Simulation summary

Sn4Mn6LaGe2 in P6/mmm by DFT-PBEsol → elastic constant C13 55.02 GPa, elastic constant C33 296.4 GPa, elastic constant C44 69.52 GPa, largest single-site spin moment (m_max) 2.192 μ_B, polycrystalline Poisson's ratio ν (Hill average) 0.235, aggregate compressional wave velocity V_P 5.333 km/s
MoSSe in Pnnm, As substituting for Se, 1 in 8 by rVV10 → calculated largest gap near E_F 0.539 eV, calculated HOMO-LUMO gap 0.000 eV [expt.: MoSSe (P3m1): band gap 1.96 eV (film, 1 layer, 13 K, scanning tunnelling spectroscopy)]
Ru4MoHf5 in P4/mmm by DFT-PBEsol → mean density of states in a window of roughly ±0.2 eV centred on E_F 0.461 states/eV per atom, isotropic shear modulus μ (Hill approximation) 95.04 GPa, Young's modulus (Voigt–Reuss–Hill average) 246.8 GPa, elastic constant C11 360.8 GPa, elastic constant C12 141.5 GPa, elastic constant C13 117.3 GPa
La6RuIr2Rh in R3, Zr substituting for La (site 2 of 2), 1 in 18 by DFT-PBEsol → mean density of states in a window of roughly ±0.4 eV centred on E_F 0.591 states/eV per atom